With PBEsol, we obtain for Ce3In (Pm-3m) a volume per atom of 25.9 Å³ per atom. Experiment gives Ti (Im-3m) a volume of 17.68 Å³/atom (298 K, diffraction). With PBEsol, we obtain for Ti (Im-3m) a volume per atom of 16.6 Å³ per atom. Calculations on ordered Ge0.5Si0.5O2 (I4_1md, no. 109) with PBEsol yield a formation enthalpy of -2.28 eV per atom. Calculations on ordered Hf0.5Zr0.5O2 (P-4m2, no. 115) (+0.8% axial strain in the [001] direction) with PBEsol yield a strain energy E_s of 0.544 meV/atom and an axial stress under uniaxial loading (tensile positive) of 2.381 GPa. Calculations on Ta5As6 (P6_3/mcm, no. 193) with SevenNet-0 (machine-learned potential) yield a lowest Γ-point phonon frequency excluding acoustic modes (imaginary reported as negative) of -65.08 1/cm. Calculations on Pb2HgSe3 (P-3m1, no. 164) with PET-MAD-S 1.6 (machine-learned potential) yield a formation enthalpy of -0.49 eV per atom. Calculations on cubic CdF2 with PBEsol+SOC (remark: doubtful) yield a harmonic mean of the directional hole effective masses of 2.796 m_0. As measured, Hg2Cl2 (I4/mmm) has a formation enthalpy of -265.4 kJ/mol (298 K). With PET-OMat-S (machine-learned potential), we obtain for HgCl (Fm-3m) (remark: doubtful: it includes the strain energy of another functional's geometry) a formation enthalpy of -0.34 eV per atom.